As measured, unstrained AgGaO2 (Pna21) has a volume of 13.59 Å³/atom (293 K, diffraction). With TPSSh, we obtain for delafossite silver gallium oxide (space group No. 166) (ε_biax = +2.25% in the (0001) plane) a volume per atom of 13 Å^3/atom.
Calculations on Sr2AuAl (space group Amm2) with PBEsol yield a volume per atom of 31 Å^3/atom.
With r2SCAN+rVV10, we obtain for CGe2Si (space group No. 166) a volume per atom of 18 Å^3/atom.
In experiments on unstrained B3Cr5 (I4/mcm), the volume is 9.91 Å³/atom (diffraction). Calculations on B3Cr5 (space group No. 140) (ε_biax = -0.75% in the (001) plane) with r2SCAN yield a volume per atom of 9 Å^3/atom.